Computed values

rhombohedral ZnO (R3m, rhombohedral), (11-20) surface, d_slab = 4.8 Å by HISS -> electron affinity χ 3.4 eV; vs experimental value: ZnO (P63mc): electron affinity 4.38 eV ((11-20) face)
RbHgSbSe3 (P21/c), (001) surface, 4.2 Å film by DFT (PBEsol) -> electron affinity χ 3.6 eV
SrCaMgP2, (110)-oriented slab, ~8 Å thick, indexed on the ordered crystal's axes, outermost Ca replaced by Cd by HISS -> electron affinity χ 2.6 eV
monoclinic Sr2In2O5 (C2/m, monoclinic), (100) surface, d_slab = 4.8 Å by HSEsol -> electron affinity χ 2.3 eV
KLi2AsBr6 (R-3), (11-20) surface, 13.4 Å film by DFT (r2SCAN) -> electron affinity χ 4.0 eV
monoclinic Sn3Se4 (C2/m, monoclinic), (001) surface, d_slab = 12.4 Å by r2SCAN+rVV10 -> electron affinity χ 5.0 eV
orthorhombic perovskite CaZrO3, (001) surface, d_slab = 5.6 Å by r2SCAN+rVV10 -> electron affinity χ 2.0 eV
hexagonal Al3PAs2 (P63mc, hexagonal), (10-10) surface, d_slab = 10.3 Å by DFT (r2SCAN) -> electron affinity χ 3.8 eV
trigonal SrAlSiH (P3m1, trigonal), (11-20) surface, d_slab = 16.8 Å by HSEsol -> electron affinity χ 3.2 eV
monoclinic MgCdSeTe (Cc, monoclinic), (010) surface, d_slab = 8.8 Å by TM -> electron affinity χ 3.6 eV
tetragonal MgCdZn2O4 (I-4m2, tetragonal), (100) surface, d_slab = 11.1 Å by r2SCAN+D3(BJ) -> electron affinity χ 3.5 eV
orthorhombic ordered Cd0.5Zn0.5Se (Pmn21, orthorhombic), (100) surface, d_slab = 4.1 Å by DFT (PBEsol) -> electron affinity χ 3.6 eV
rhombohedral AlB3As4 (R3m, rhombohedral), (11-20) surface, d_slab = 7.0 Å by r2SCAN+SOC -> electron affinity χ 4.5 eV
monoclinic Rb2HOCl (P21/m, monoclinic), (010) surface, d_slab = 8.8 Å by HSE12s -> electron affinity χ 1.3 eV
CaSnO3 (Cmcm), (110) surface, 6.0 Å film by optB86b-vdW -> electron affinity χ 3.5 eV
Sr2V2O7, (110)-oriented slab, ~12 Å thick, indexed on the ordered crystal's axes, outermost O replaced by S by SOGGA -> electron affinity χ 3.9 eV
triclinic K3BiO4 (P-1, triclinic), (110) surface, d_slab = 7.6 Å by DFT (r2SCAN) -> electron affinity χ 2.7 eV
rhombohedral Cs4ZnAs2 (R-3m, rhombohedral), (11-20) surface, d_slab = 12.3 Å by DFT (r2SCAN) -> electron affinity χ 1.5 eV
SiC (R3m), sheet, 2 layers by r2SCAN+rVV10 (remark: doubtful) -> electron affinity χ 2.6 eV; vs experimental value: SiC (6H, P63mc): electron affinity 3.8 eV
orthorhombic CdGeN2 (Pna21, orthorhombic), (010) surface, d_slab = 13.7 Å by DFT (LDA) -> electron affinity χ 5.0 eV
rhombohedral CuAlF6 (R-3, rhombohedral), (11-20) surface, d_slab = 7.3 Å by hybrid DFT (HSE06) -> electron affinity χ 9.7 eV
cubic TlAt (Fm-3m, cubic), (001) surface, d_slab = 7.0 Å by DFT (PBEsol) (remark: doubtful: the k-points may have missed a band edge, or a crossing of bands) -> electron affinity χ 3.0 eV
KTaO3 (R-3), (11-20) surface, 5.4 Å film by DFT (PBEsol) -> electron affinity χ 1.7 eV
monoclinic Hf4ZrS5Se5 (Cm, monoclinic), 2D slab, layer count 2 by HSE06+D3 (remark: doubtful) -> electron affinity χ 4.8 eV